Calculated properties

## Heusler Rh2CuSn (Fm-3m, No. 225)
r²SCAN+rVV10 results
cell volume per atom: 14.4 Å³ per atom
experimental value: volume = 14.51 Å³/atom (diffraction)

## InAl2N3 (P6_3mc, No. 186)
DFT (r2SCAN) results
shear modulus: 93 GPa
E: 238 GPa

## Rb6PdGe2 (01-12) surface (R-3m, No. 166)
DFT (PBEsol) results
work function: 1.96 eV

## Cu3RuO6 (R-3, No. 148), neutral O vacancy (V_{O})
r²SCAN with the RPA's correction results
RPA-corrected oxygen vacancy formation energy: 1.33 eV

## BeGeP2 (110) surface (I-42d, No. 122), atoms: as cut
band alignment in G0W0 (on r²SCAN's bands) results
E_vac − E_VBM at the G0W0 level: 6.06 eV
electron affinity from one-shot GW: 4.25 eV

## hexagonal gadolinium(III) oxide
DFT (r2SCAN) results
shear modulus: 50 GPa
E: 135 GPa
experimental value: Gd2O3 (monoclinic, C2/m): shear modulus = 58 GPa (polycrystal, 293 K, zero porosity, read from graph); Gd2O3 (phase not stated): Young's modulus = 124 GPa (ceramic, containing about 2% Tb, sintered at 1500 C)

## AgBi3Te5 (P3m1), neutral Te vacancy
r²SCAN+rVV10 results
net moment change per monovacancy (ΔM_vac): 0.00 Bohr magnetons

## ScSbTe3 (Pnma, No. 62)
r²SCAN+rVV10 results
shear modulus: 15 GPa
E: 37 GPa

## Zr2Co2In (P4/mbm)
DFT (r2SCAN) results
maximum magnetic moment on an individual atom: 1.41 Bohr magnetons
volume magnetization μ0M: 0.00 T
abs(P(EF)): 0.00 %
energy change from FM to the most stable non-FM ordering: -30 meV per magnetic atom

## NaGdSe2 (R-3m, No. 166)
DFT (r2SCAN) results
net magnetization: 0.00 μ_B/atom

## TiPdCu2 (001) surface (Pmmn, No. 59)
DFT (r2SCAN) results
work function: 4.57 eV

## HfPtSi (Pnma, No. 62)
DFT (PBEsol) results
ΔHf: -1.17 eV per atom

## Sc4Ge3 (I-43d), (321) surface
DFT (r2SCAN) results
surface energy: 1.47 J m⁻²

## Na4WO5 (P-1, No. 2)
an optimally tuned hybrid (PBE-based) results
tuned percentage of short-range HF exchange: 25.5 %
spatial spread of the Wannier orbital on which the hybrid functional is tuned: 1.08 Å²

## Zn3Mn9O16 (001) surface (P-4m2, No. 115)
the study of adsorption in HSE06+D4 (starting from r²SCAN's structures) results
ΔE_ads(OH) at the HSE06-D4 level: 0.89 eV

## CuBe2 (Fd-3m), (111) surface
DFT (r2SCAN) results
energy of adsorption of OH (r²SCAN meta-GGA): -2.21 eV
energy of adsorption of OOH (r²SCAN meta-GGA): 2.94 eV
r²SCAN relative adsorption energy ΔΔE_ads(OH − OOH): -5.149 eV

## cadmium thiogermanate (Cc, No. 9)
HSEsol results
ΔHf: -0.66 eV per atom

## BeZnSi2P4 (I-4, No. 82), O interstitial (O_{i})
the study of a defect (r²SCAN, against HSE06's band edges) results
ΔEf of the defect at midgap under optimal growth conditions for its formation: 2.52 eV
midgap interstitial formation energy E_form relative to the elemental phase: -2.10 eV

## Mg2ZnP2 (P3m1), (11-20) surface
the study of adsorption in HSE06 (starting from r²SCAN+rVV10's structures) results
DFT-HSE06 adsorption energy of atomic hydrogen: 0.51 eV

## MnAu2 (I4/mmm, No. 139)
DFT (r2SCAN) results
bulk modulus B: 131 GPa

## M'-type terbium orthotantalate
DFT (r2SCAN) results
crystallographic density Dx: 9.05 g/cc
energy relative to competing phases: -70 meV atom⁻¹

## CaMg4Ga2 (P4_2/mnm, No. 136)
DFT (r2SCAN) results
crystallographic density Dx: 2.92 g/cc
energy relative to competing phases: 16 meV atom⁻¹
cohesive energy of the solid: 2.33 eV per atom
N(EF): 0.44 per eV per atom

## Mn5Ni (Amm2, No. 38)
DFT (r2SCAN) results
maximum magnetic moment on an individual atom: 3.63 Bohr magnetons
volume magnetization μ0M: 0.00 T
abs(P(EF)): 0.00 %

## Sc4AsTe3 (201) surface (Cmmm, No. 65)
DFT (r2SCAN) results
work function: 3.39 eV

## HfSnO4 (Cmmm)
hybrid DFT (HSE06) results
ΔHf: -2.64 eV per atom

## NbPdGe (Pnma)
DFT (r2SCAN) results
crystallographic density Dx: 9.49 g/cc
energy relative to competing phases: 12 meV atom⁻¹
cohesive energy of the solid: 5.31 eV per atom
N(EF): 0.56 per eV per atom

## Co16InSi15 (110) surface (Fm-3m, No. 225)
DFT (r2SCAN) results
surface energy: 1.04 J m⁻²

## ScReAl (Imma, No. 74)
DFT (r2SCAN) results
crystallographic density Dx: 8.35 g/cc
energy relative to competing phases: 18 meV atom⁻¹
cohesive energy of the solid: 5.52 eV per atom
N(EF): 0.68 per eV per atom

## CaAs2P (C2/m)
DFT (r2SCAN) results
⟨γ⟩_Wulff: 0.55 J m⁻²
relative area of the most exposed facet family in the Wulff construction: 40 %
flatness of the minimum-surface-energy crystal shape: 1.43
elongation of the Wulff shape: 1.11
equilibrium crystal shape (ECS) sphericity Ψ: 0.87
formation energy ΔEf for a 5 nm crystallite: -0.589 eV per atom

## ZrIrZn (Cmcm, No. 63), compare: mixture
RPBE against the same mixture relaxed again results
RPBE formation energy with respect to the mixture of competing phases: -102 meV atom⁻¹

## LaPt3 (Pm-3m, No. 221)
DFT (r2SCAN) results
shear modulus: 49 GPa
E: 134 GPa

## LaVGe3 (P63/mmc)
DFT (r2SCAN) results
elongation of the Wulff shape: 1
flatness of the minimum-surface-energy crystal shape: 1.01
⟨γ⟩_Wulff: 1.27 J m⁻²
formation energy ΔEf for a 5 nm crystallite: -0.447 eV per atom
equilibrium crystal shape (ECS) sphericity Ψ: 0.98